Formula	Space group	Case	Method	Remark	Result	experiment
Zr2Mo5CrN8	P2/m, monoclinic	-	WC	-	density of states within about 0.4 eV of the Fermi level 0.471 states/eV per atom	-
LaVTe4	P2/m	-	PBE+D3(BJ)	-	volume 30.5 Å³ per atom	-
Mn3GaN	Pm-3m, cubic	-	LDA	-	volume 10.1 Å³ per atom	volume 11.85 Å³/atom (diffraction)
TaNbN2	Pmm2	at 10 GPa	LDA	-	longest distance from N to its first shell of neighbours 2.202 Å; change in volume -2.560 %	-
Zr2SSe3	P3m1	-	rev-vdW-DF2	-	elastic constant C33 41.05 GPa; elastic constant C44 12.06 GPa	-
Mn3Co2NiGe6	Cmmm, orthorhombic	-	MACE-MPA-0 (machine-learned potential)	-	volume 14.4 Å³ per atom	-
FeCoNi2	Cmmm, orthorhombic	-	PET-OMat-S (machine-learned potential)	without LO-TO splitting	top optical phonon 295 cm⁻¹	-
EuAl7Ge3	R-3c, rhombohedral	-	PBE+U	-	volume 20.1 Å³ per atom	-
Zr2HfTiO8	P1, triclinic	+0.5% (100) biaxial strain	SevenNet-l3i5 (machine-learned potential)	-	energy relative to the unstrained cell 0.598 meV/atom; mean in-plane stress, positive in tension 1.616 GPa	-
CsRbPb2I6	P4/mmm	-	PBE	-	hole mass (harmonic mean over directions) 0.150 m_e	-
RuSe2	Pa-3, cubic	-	LDA	-	bulk modulus 168 GPa	-
TaNbW2	P2/m	-1% uniaxial strain along [100]	PET-MAD-S 1.6 (machine-learned potential)	-	energy relative to the unstrained cell 1.117 meV/atom; uniaxial stress, positive in tension -2.152 GPa	-
Mo6SnS8	R-3, rhombohedral	+0.8% (10-10) biaxial strain	SevenNet-0 (machine-learned potential)	-	volume 19.1 Å³ per atom	unstrained Mo6SnS8 (R-3): volume 18.54 Å³/atom (diffraction)
rock salt MgS	Fm-3m, cubic	-1.5% (001) biaxial strain	BLYP+D3	-	energy relative to the unstrained cell 4.264 meV/atom; mean in-plane stress, positive in tension -2.548 GPa	-
NaMg14V	P-6m2, hexagonal	-	PBEsol	-	volume 22.3 Å³ per atom	-
HgTiO3	R-3c	-	mBJ	-	calculated band gap 2.71 eV	-
HfNF	F-43m	-3.6% uniaxial strain along [111], other dimensions held	PBEsol	-	lowest optical phonon at the zone centre (negative if imaginary) 273.4 cm⁻¹; mean electronic relative permittivity 6.117	-
Al3B5N8	Pm, monoclinic	-	r²SCAN	-	calculated smallest direct gap 2.499 eV	-
Ba2OS	R-3m, rhombohedral	+1% (0001) biaxial strain	LDA	-	energy relative to the unstrained cell 1.412 meV/atom; mean in-plane stress, positive in tension 0.976 GPa	-
WMo5N6	C2/m, monoclinic	-	r²SCAN	-	density of states within about 0.4 eV of the Fermi level 0.464 states/eV per atom	-
CdZnBr4	P2/m, monoclinic	-	PBE	doubtful	hole mass (harmonic mean over directions) 1.197 m_e	-
ReNiP	Pnma, orthorhombic	-	PBE	-	energy of formation -0.26 eV per atom	-
W2S3Se	Pmm2, orthorhombic	uniaxial [001] strain of -1%	PET-OMAD-S+D3(BJ) (machine-learned potential)	-	volume 17.0 Å³ per atom	-
In4AlSb5	R3m, rhombohedral	-	r²SCAN	-	hole mass (harmonic mean over directions) 0.068 m_e	-
Pr2CdTiO6	Fm-3m, cubic	-	PBE	-	density of states at the Fermi level 2.402 states/eV per atom; spin polarisation near the Fermi level 99.49 %; largest spin moment on one atom 2.019 μB	-
Sr2TiSnO6	P4/mmm, tetragonal	-	PW91	-	calculated smallest direct gap 2.426 eV	-
Na2HgGeO4	Pmm2, orthorhombic	under 4.5 GPa	PBEsol	-	lattice constant a 2.936 Å; lattice constant b 4.252 Å; lattice constant c 7.353 Å; density 6.932 g/cm³; mean distance to the nearest neighbour 2.075 Å; shortest distance from Na to its first shell of neighbours 2.139 Å	-
Ag5InSnSb	Pmm2	+3% biaxial strain in the (001) plane, other dimensions held	LDA	-	density of states within about 0.2 eV of the Fermi level 0.312 states/eV per atom; energy relative to the unstrained cell 21.12 meV/atom; mean in-plane stress, positive in tension 5.457 GPa	-
Y2O3	R-3c, rhombohedral	lattice parameters set to In2O3 values	HSE06	-	calculated band gap 6.37 eV	unstrained Y2O3 (Ia-3): band gap 5.6 eV (approximate value)
Al4As3Sb	Cm, monoclinic	+1.5% (010) biaxial strain	PBEsol	without LO-TO splitting	top optical phonon 350 cm⁻¹	-
In3GaP4	I-42m, tetragonal	-	PBEsol	-	density of states within about 0.2 eV of the Fermi level 0.363 states/eV per atom	-
MnS	R-3m, rhombohedral	-2.25% (0001) biaxial strain	PET-OMat-S (machine-learned potential)	-	volume 14.9 Å³ per atom	unstrained MnS (F-43m): volume 21.95 Å³/atom (diffraction)